DFT results

cubic SnGe4Si3(311) surface (No. 215); r2SCAN (remark: may be polar); surface energy: 1.1 J/m²
tetragonal CuBiCl4 (No. 91); r2SCAN; magnetic moment: 0.0 μB per atom
tetragonal Sn2AgRh5 (No. 123); r2SCAN; density: 11.43 g/cm³; energy above competing phases: 77 meV/atom; cohesive energy: 4.78 eV/atom; states at Fermi level: 0.44 per eV per atom
hexagonal Re7CN2 (No. 194); r2SCAN; calculated band gap: 0.0 eV
triclinic WSn4Ti15O40 (No. 1); r2SCAN; holes' distance to the next band at their edge: 2.64 eV; holes' least distance to the next band, among the states near their edge: 1.93 eV; distance from the holes' edge to the other spin's: 0.00 eV
PdSn5Ge12O36 (C2); r2SCANh; magnetic moment: 0.0 μB per atom
Ba2LuHfHO5 (P4/mmm); HSEsol; formation energy: -3.1 eV per atom
inverse spinel magnesium aluminate (No. 91); GW (G₀W₀@r2SCAN); calculated band gap: 8.7 eV
orthorhombic calcium manganite (No. 62); r2SCAN+U; calculated least direct gap: 1.61 eV; vs measured: optical gap 1.55 eV (at room temperature, from the onset of optical conductivity)
tetragonal AlFe10 (No. 139); r2SCAN; volume: 12 Å³ per atom
monoclinic Sr4Ce4O13 (No. 6); r2SCAN; shear modulus: 52 GPa; Young's modulus: 136 GPa
monoclinic Tc4GeAs6Te (No. 6); LDA; density: 8.29 g/cm³; energy above competing phases: 133 meV/atom; states at Fermi level: 0.71 per eV per atom
tetragonal TaRbTeO6 (No. 91); r2SCAN; volume: 15 Å³ per atom
rhombohedral Sc4CsB6O2 (No. 166); r2SCAN+rVV10; volume: 12 Å³ per atom
rhombohedral Nb3Bi2BaCsO12 (No. 155), temperature: 1200, phases: crystal; r2SCAN; volume of the crystal at 1200 K, by ab initio dynamics: 19.12 Å³ per atom
triclinic Na3GaP2O8 (No. 2); HSE06; calculated band gap: 6.2 eV
tetragonal Tl2Pt(301) surface (No. 140); r2SCAN+rVV10; surface energy: 0.7 J/m²
K3Co5O10 (C2221); r2SCAN+U+rVV10; formation energy: -1.4 eV per atom
orthorhombic AlLaBr6 (No. 52); PBEsol ΔSCF, scaled to measurement; estimated energy of Ce³⁺'s lowest 4f-5d absorption: 3.53 eV
chalcopyrite copper indium sulfide; HSE06; calculated least direct gap: 1.29 eV; density: 4.68 g/cm³; energy above competing phases: -80 meV/atom; vs measured: band gap 1.56 eV (powder, optical transmission), density 4.75 g/cm³ (chalcopyrite)
ordered inverse spinel zinc orthostannate (No. 91); DD-r2SCANH with spin-orbit coupling; calculated band gap: 4.3 eV
tetragonal SnNi2Zr2 (No. 127), compare: mixture; RPBE against the same mixture; energy in RPBE above the mixture of its competing phases: 25 meV per atom
hexagonal TlSbO3 (No. 182); r2SCAN+rVV10; shear modulus: 26 GPa; Young's modulus: 65 GPa
monoclinic Zr2N2Po (No. 11); r2SCAN+rVV10; density: 7.37 g/cm³; cohesive energy: 6.38 eV/atom
Cu2AlTe3 (Imm2); r2SCAN; formation energy: -0.3 eV per atom
monoclinic Ni3Ca2O8 (No. 12); r2SCAN+U; bulk modulus: 147 GPa
trigonal BiAlB2O6 (No. 163); r2SCAN; volume: 10 Å³ per atom
Co3Ni (P4/nmm); r2SCAN; shear modulus: 106 GPa; Young's modulus: 272 GPa
tetragonal ZnBeFe14 (No. 123); r2SCAN; magnetic moment: 2.3 μB per atom
monoclinic Pa4CuTl11F32 (No. 5); PBE0; volume: 20 Å³ per atom
rhombohedral Pt2Ir5 (No. 166); r2SCAN; density: 22.09 g/cm³; energy above competing phases: 17 meV/atom; cohesive energy: 6.69 eV/atom; states at Fermi level: 1.07 per eV per atom
orthorhombic Nd2SrO4 (No. 63); PBEsol; density: 6.42 g/cm³; energy above competing phases: 60 meV/atom